First-principles data

PET-OMAD-S (machine-learned potential) run on AlGaP₂ in P4/mmm, neutral phosphorus self-interstitial, vs. pure elements, 32 atoms/cell finished: E_f = 1.18 eV
DFT-PBEsol run on ZrMo2 in I41/amd, neutral Zr vacancy, under -0.8% of biaxial strain in the (001) plane, 24-atom cell finished: average outward displacement of the defect's nearest neighbors = -0.015 Å, displacement d_max of the most displaced host atom = 0.029 Å
DFT-HSE06 run on (11-20)-oriented NaBiSeTe surface in R3m, 4.4 Å thick finished: theoretical band gap = 2.42 eV
BLYP+D3 run on corundum-type gallium oxide, neutral gallium vacancy, 40-atom supercell, Ga-rich conditions (remark: doubtful: it includes the strain energy of another functional's geometry) finished: E_f = 8.93 eV
PET-OMAD-S (machine-learned potential) run on HgZn₂Se₃ in Imm2 finished: Hill shear modulus = 22.96 GPa, polycrystalline Young's modulus (Hill) = 60.90 GPa
DFT-r2SCAN run on CdZn₃O₄ in P3m1, oxygen-site fluorine (site 3 of 8), 1 out of 24 finished: theoretical largest spacing between adjacent energy levels near the Fermi level = 0.229 eV, theoretical HOMO-LUMO energy gap ΔE_HL = 0.000 eV [experimental value: CdZn3O4 (alloy, P63mc): band gap 2.46 eV (film, near-band-edge luminescence)]
DFT-PBE run on K3NaCr2O8 in P-3m1 finished: lattice parameter a = 5.944 Å, c-axis lattice parameter = 7.618 Å [experimental value: a = 5.858, c = 7.523 Å]
MACE-MPA-0 (machine-learned potential) run on stishovite (silica) finished: volume per atom = 8.1 Å³ per atom [experimental value: volume 7.75 Å³/atom (diffraction)]
DFT-PBE run on HfZrTi₂N₄ in I-4m2, titanium-site bismuth (site 2 of 2), 1 out of 8 finished: ΔE_sub = 7.58 eV
HSE06@PBE run on WMo3SeTe7 in P3m1, neutral Te vacancy (site 7 of 7), 36-atom cell finished: theoretical largest spacing between adjacent energy levels near the Fermi level = 0.914 eV, theoretical HOMO-LUMO energy gap ΔE_HL = 0.914 eV
SevenNet-0 (machine-learned potential) run on zinc oxide (ZnO), oxygen-site fluorine, 1 out of 18 finished: ΔE_sub = -0.05 eV
PET-OMat-S (machine-learned potential) run on Pd₂GeSi in Pmn2₁ finished: E_f = -0.48 eV atom⁻¹
DFT-PBEsol run on ferroelectric lithium niobate in R3c finished: volume per atom = 10.6 Å³ per atom [experimental value: volume 10.63 Å³/atom (293 K, diffraction)]
BLYP run on (11-20)-oriented MgZn₄SSe₄ surface in R3m, 6.1 Å thick (remark: doubtful: it includes the strain energy of another functional's geometry) finished: E_surf = 0.36 J m⁻²
DFT-r2SCAN run on 2H-indium arsenide finished: volume per atom = 28.5 Å³ per atom [experimental value: InAs (F-43m): volume 27.79 Å³/atom (diffraction)]
HSE06@PBE run on Zn₄S₃Se in Cm finished: theoretical band gap = 3.00 eV
DFT-PBE run on (010)-oriented InGaSb₂ surface in Cm, 11.6 Å thick finished: vacuum work function = 4.32 eV
HSE06@PBE run on (11-20)-oriented Sn₂SeTe surface in R-3m, 8.7 Å thick finished: conduction band minimum below the vacuum level = 3.75 eV
DFT-PBE run on (100)-oriented MoGeSi surface in Cmmm, 7.0 Å thick finished: theoretical band gap = 0.00 eV
DFT-PBE run on CsCl-type MnZn, zinc-site gallium, 1 out of 16 finished: ΔE_sub = -0.15 eV
DFT-PBEsol run on rock-salt ZrN in Fm-3m, (001) surface, 4.6 Å film finished: mean nearest-neighbour distance = 2.208 Å, slab thickness d between the centres of the outermost atoms = 2.298 Å, shortest interatomic distance = 2.208 Å
SevenNet-l3i5 (machine-learned potential) run on Si3CGe2 in P3m1, neutral Ge-on-Si antisite (next to 1 C), 24-atom cell, from the pure elements finished: E_f = 0.40 eV
DFT-r2SCAN run on Ru₂PtNi in Pmmm finished: theoretical band gap = 0.00 eV
MACE-MPA-0 (machine-learned potential) run on ZrTiN₂ in P4/mmm, nitrogen-site phosphorus (next to 2 Ti and 4 Zr), 1 out of 16 finished: ΔE_sub = 2.70 eV